Simulation summary

* CdGd2O4 (I4/mmm), under an applied pressure of 4 GPa: PBEsol lattice parameter a 4.100 Å, length of lattice vector c 11.29 Å, density 8.594 g/cm3, average nearest-neighbor distance ⟨d_NN⟩ 2.207 Å, ⟨d_NN⟩ (Gd site, 4-fold coordination) 2.324 Å
* TaHfSe4 (P2/m), (100)-plane biaxial strain: +1.2%: PBE+D3(BJ) lattice parameter a 6.063 Å, b-axis lattice constant 3.606 Å, length of lattice vector c 6.269 Å, density 8.182 g/cm3, average nearest-neighbor distance ⟨d_NN⟩ 2.620 Å, smallest first-neighbour distance of selenium 2.609 Å
* PdPtSi2 (Pmn21), (001)-plane biaxial strain: -3%: PBE lattice parameter a 3.472 Å, b-axis lattice constant 5.451 Å, length of lattice vector c 6.252 Å, density 10.04 g/cm3, average nearest-neighbor distance ⟨d_NN⟩ 2.428 Å, smallest first-neighbour distance of silicon 2.420 Å
* Ti2ZrHfO8 (Pm): PBEsol lattice parameter a 5.621 Å, b-axis lattice constant 3.354 Å, length of lattice vector c 7.197 Å, density 6.433 g/cm3, average nearest-neighbor distance ⟨d_NN⟩ 1.970 Å, conventional unit-cell parameter β 110.1 degrees
* Si2GeO6 (C222), +0.8% uniaxial strain along [100]: PBE lattice parameter a 5.208 Å, b-axis lattice constant 9.091 Å, length of lattice vector c 5.675 Å, density 2.778 g/cm3, average nearest-neighbor distance ⟨d_NN⟩ 1.639 Å, smallest first-neighbour distance of germanium 1.745 Å
* SnGeSi4O12 (C2), at 4 GPa: PBEsol lattice parameter a 8.534 Å, b-axis lattice constant 4.700 Å, length of lattice vector c 11.00 Å, density 3.731 g/cm3, average nearest-neighbor distance ⟨d_NN⟩ 1.647 Å, smallest first-neighbour distance of silicon 1.617 Å
* CrLaGe3 (P63/mmc), in the ferromagnetic phase: PBE lattice parameter a 6.211 Å, length of lattice vector c 5.767 Å, density 7.046 g/cm3, average nearest-neighbor distance ⟨d_NN⟩ 2.635 Å; vs measured: CrLaGe3 (hexagonal perovskite, P63/mmc): a = 6.169, c = 5.752 Å (5 K, neutron powder diffraction)
* NiAs-type MoN (P63/mmc), uniaxially strained by -3% along [1-100]: PBE lattice parameter a 2.800 Å, length of lattice vector c 5.724 Å, density 9.217 g/cm3, average nearest-neighbor distance ⟨d_NN⟩ 2.165 Å, smallest first-neighbour distance of molybdenum 2.165 Å, longest Mo–neighbour distance in the first coordination sphere 2.174 Å; vs measured: unstrained MoN (hexagonal): density 9.2 g/cm³ (298 K)
* BiPb (C2/m): PBE lattice parameter a 15.93 Å, b-axis lattice constant 4.747 Å, length of lattice vector c 7.431 Å, density 9.873 g/cm3, average nearest-neighbor distance ⟨d_NN⟩ 3.195 Å, conventional unit-cell parameter β 94.72 degrees
* Pd3Co7 (P3m1): PBE lattice parameter a 2.623 Å, length of lattice vector c 20.84 Å, density 9.784 g/cm3, average nearest-neighbor distance ⟨d_NN⟩ 2.510 Å
* In4SbAs3 (P-43m): PBE lattice parameter a 6.285 Å, density 5.389 g/cm3, average nearest-neighbor distance ⟨d_NN⟩ 2.708 Å
* Cd4Al6O12S (I-43m): PBE lattice parameter a 8.943 Å, density 3.880 g/cm3, average nearest-neighbor distance ⟨d_NN⟩ 1.887 Å, smallest first-neighbour distance of oxygen 1.772 Å, longest O–neighbour distance in the first coordination sphere 1.772 Å; vs measured: a = 8.82 Å (powder)